First-principles data

r²SCAN predicts that SrMg2H6 [P4/mmm] (remark: without LO-TO splitting) has a top optical phonon of 1784 cm⁻¹.
LDA predicts that RhPt2Al3 [P4/mmm] has a density of states within about 0.4 eV of the Fermi level of 0.402 states/eV per atom.
AM05 gives LiInS2 [I4/mcm] an energy of formation of -0.71 eV per atom.
r2SCAN+SOC predicts that CdSnZn2Te4 [C2/m] (+2% biaxial strain in the (010) plane) has a calculated band gap of 0.00 eV.
r²SCAN predicts that Mg5CdO6 [P4/mmm] has a volume of 10.1 Å³ per atom.
LDA predicts that Ge4S5O3 [P1] has a mean electron mass of 0.63 electron masses.
MACE-MPA-0 (machine-learned potential) gives Mo2PtNi [Cmmm] a bulk modulus of 267 GPa.
LDA+U predicts that EuSc2O4I [P4/mmm] has a net moment of 0.75 μB per atom.
PBEsol gives Sc3ZnAl3Ge2 [P-62m] a volume of 17.3 Å³ per atom.
r²SCAN predicts that ScIn3GaN5 [R3m] (remark: without LO-TO splitting) has a top optical phonon of 687 cm⁻¹.
Experiment gives Ag2O (Pn-3m) a highest zone-centre phonon of 540 cm⁻¹ (powder, 300 K, far-infrared absorption). HSE06 gives silver oxide (Ag2O) [Fm-3m] (remark: without LO-TO splitting) a top optical phonon of 107 cm⁻¹.
r2SCAN+SOC gives SrZrAg2 [P4/mmm] a density of states within about 0.2 eV of the Fermi level of 1.006 states/eV per atom and a mean Fermi velocity of 2.852 10⁵ m/s.
PBEsol+U gives Cu2InGaSe2Te2 [C2] ((001)-plane biaxial strain: +3%) a calculated band gap of 0.15 eV.
PET-OMat-S (machine-learned potential) predicts that CdAg2VS4 [I-4] has an elastic constant C44 of 19.82 GPa, a Poisson's ratio (Hill average) of 0.378, a longitudinal speed of sound in a polycrystal of 4.098 km/s, a transverse speed of sound in a polycrystal of 1.817 km/s and an elastic Debye temperature of 213.8 K.
PBEsol gives copper chromium diselenide (CuCrSe2) [R3m] (external pressure of 5 GPa) a density of states within about 0.2 eV of the Fermi level of 0.203 states/eV per atom, a mean Fermi velocity of 2.028 10⁵ m/s, a spin polarisation near the Fermi level of 48.71 % and a largest spin moment on one atom of 2.805 μB.
SevenNet-l3i5 (machine-learned potential) gives NaMgBN2 [I-4m2] an elastic constant C11 of 75.13 GPa, an elastic constant C12 of 84.28 GPa, an elastic constant C13 of 55.42 GPa, an elastic constant C33 of 100.0 GPa and an elastic constant C44 of 8.36 GPa.
As measured, FeAsO4 (P21/c) has an ordered moment of 4.01 μB (for Fe, 4.2 K, time-of-flight neutron powder diffraction). r²SCAN gives FeAsO4 [I41md] (remark: doubtful: the cell isn't fully relaxed) a density of states within about 0.4 eV of the Fermi level of 0.211 states/eV per atom, a spin polarisation near the Fermi level of 13.76 % and a largest spin moment on one atom of 3.939 μB.
PBEsol gives LuTi2Al4 [I4/mmm] a volume of 17.6 Å³ per atom.
PBEsol gives Si4C3Ge [P-43m] ((001)-plane biaxial strain: -1.5%) a volume of 12.4 Å³ per atom.
vdW-DF-cx predicts that HfTiS2Se2 [P-3m1] has a density of states within about 0.4 eV of the Fermi level of 0.359 states/eV per atom.
r²SCAN gives InMnVBr6 [P312] an energy of formation of -1.21 eV per atom.
r²SCAN gives Sr4Rh4PbSi3 [I4mm] a density of 5.689 g/cm³, a mean distance to the nearest neighbour of 2.688 Å, a lattice constant a of 5.914 Å, a lattice constant c of 17.58 Å and a mean distance from the Sr site to its first shell of neighbours of 3.440 Å.
AM05+U predicts that Cs2SrMgBr6 [Fm-3m] has a volume of 36.4 Å³ per atom.
When GeO2 (rutile, P42/mnm) is measured, the highest zone-centre phonon is 870 cm⁻¹ (single crystal, B2g, Raman). PET-OMAD-S (machine-learned potential) predicts that alpha-PbO2-type germanium dioxide (remark: without LO-TO splitting) has a top optical phonon of 778 cm⁻¹.
HSE06 gives Pd3Zn [Pm-3m] (-0.75% biaxial strain in the (001) plane) a volume of 14.7 Å³ per atom.
PET-OMat-S (machine-learned potential) gives SrIrGe3 [I4mm] an energy of formation of -0.53 eV per atom.
HSE06 gives Zn2PbO4 [Fd-3m] a volume of 12.1 Å³ per atom.
PBEsol predicts that K2SnHfSe4 [P2/m] (remark: without LO-TO splitting) has a top optical phonon of 181 cm⁻¹.
PET-OMAD-S (machine-learned potential) predicts that TlAlPAs [P-4m2] has an energy of formation of -0.12 eV per atom.
LDA gives Ca2YSe3 [C2/m] a calculated band gap of 0.00 eV.
Experimentally, CoO (rock salt, Fm-3m) has an ordered moment of 3.8 μB (for Co). TM predicts that CoO [R3m] has a largest spin moment on one atom of 2.356 μB.
SevenNet-l3i5 (machine-learned potential) gives Rb2InLuS4 [P2/m] a shear modulus (Hill average) of 22.81 GPa, a Young's modulus (Hill average) of 58.08 GPa, a Poisson's ratio (Hill average) of 0.273, a longitudinal speed of sound in a polycrystal of 3.962 km/s, a transverse speed of sound in a polycrystal of 2.214 km/s and an elastic Debye temperature of 246.9 K.